Calculated properties

- tungsten mononitride (P6₃mc, #186): MACE-MPA-0 (machine-learned potential) volume 12.0 Å³ per atom [lab value: WN (P-6m2): volume 10.23 Å³/atom (diffraction)]
- Pb2 V1 (P6₂22, #180): GGA-PBEsol energy of formation 0.52 eV per atom
- Ca1 Mg2 Sb2 (P3̄m1, #164), under biaxial strain of +1.5% in the (0001) plane, other dimensions fixed: GGA-PBEsol (remark: doubtful) static permittivity 17.7
- Mo1 S3 Se1 W1 (P3m1, #156), (0001)-plane biaxial strain: -1.5%: GW (G0W0 from PBE) calculated band gap 1.25 eV
- SrRuO3 (Imma): GGA-PBEsol density of states within about 0.2 eV of the Fermi level 0.496 states/eV per atom, spin polarisation near the Fermi level -21.66 %, largest spin moment on one atom 0.942 μB [lab value: SrRuO3 (perovskite, Pnma): ordered moment 1.4 μB (for Ru, neutron diffraction)]
- TiAl3-type VPt₃: optB88-vdW net moment 0.15 μB per atom [lab value: saturation moment per atom 0.025 μB (4.2 K, high-field magnetization to 150 kOe)]
- Zr2TiN3 (C2/m): GGA-PBE lattice constant a 16.49 Å, lattice constant b 3.179 Å, lattice constant c 5.498 Å, density 6.651 g/cm³, mean distance to the nearest neighbour 2.214 Å, β of the conventional cell 109.3 °
- 2H-CuAlO2 (P63/mmc): rigid-ion Morse (force field) energy relative to the R3m structure 51.71 meV/atom
- C2 Hf1 N3 Ti4 (Imm2, #44), (001)-plane biaxial strain: +1%: PET-OMat-S (machine-learned potential) energy relative to the unstrained cell 3.588 meV/atom, mean in-plane stress, positive in tension 5.475 GPa
- Ga1 N3 Sc1 Y1 (Imm2, #44): r2SCAN+rVV10 calculated smallest direct gap 2.019 eV
- monoclinic Cr3Se4 (C2/m), -2% uniaxial strain along [010]: GGA-PBE calculated band gap 0.00 eV
- L21 Ni₂MnGa, (001)-plane biaxial strain: +1%: GGA-PBEsol net moment 0.99 μB per atom [lab value: unstrained Ni2MnGa (Fm-3m): saturation moment per atom 1 μB (bulk samples)]
- Ga1 In1 N2 (P3m1, #156), shear strain of +2.4% between the [0001] and [11̄00] directions: HSE06@PBE calculated band gap 1.33 eV [lab value: In0.5Ga0.5N (alloy, wurtzite, P63mc): band gap 1.75 eV (film, 295 K, optical absorption)]
- Fe1 Mn2 Ni1 (P4/mmm, #123): PET-OMat-S (machine-learned potential) (remark: not the ground state) volume 10.8 Å³ per atom
- Cd1 Se2 Sn1, nanosheet, uniaxial strain εxx = +1.5%, x ∥ shortest lattice vector: MACE-MPA-0+D3(BJ) (machine-learned potential) energy relative to the unstrained cell 0.821 meV/atom, uniaxial stress, positive in tension 0.307 N/m
- In2SeS (P-6m2): PET-OMat-S+D3(BJ) (machine-learned potential) volume 27.9 Å³ per atom
- D022 TaAl3 (I4/mmm): PET-MAD-S 1.6 (machine-learned potential) volume 15.6 Å³ per atom [lab value: volume 15.75 Å³/atom (293 K, diffraction)]
- Al3 B1 N4 (P4̄3m, #215): GGA-PBE bulk modulus 221 GPa
- zirconium nitride (P6₃/mmc, #194): GGA-PBEsol density of states within about 0.2 eV of the Fermi level 0.258 states/eV per atom
- Sb7GaAs8 (Pm), on the lattice of In7GaAs8: r²SCAN density of states within about 0.4 eV of the Fermi level 0.332 states/eV per atom
- spinel CdCr2S4 (Fd-3m), no spin: r²SCAN (remark: doubtful: it includes the strain energy of another functional's geometry) energy relative to the ferromagnetic start 2220 meV per Cr atom
- W4Mo (C2/m), +1.6% biaxial strain in the (100) plane: GGA-PBEsol density of states within about 0.2 eV of the Fermi level 0.497 states/eV per atom, energy relative to the unstrained cell 13.04 meV/atom, mean in-plane stress, positive in tension 8.332 GPa
- Co2 Ni1 Pt1 (R3m, #160): EAM (force field) bulk modulus 184 GPa
- Pt1 S4 Sn1 (C2/m, #12): PBE+D3(BJ) volume 20.5 Å³ per atom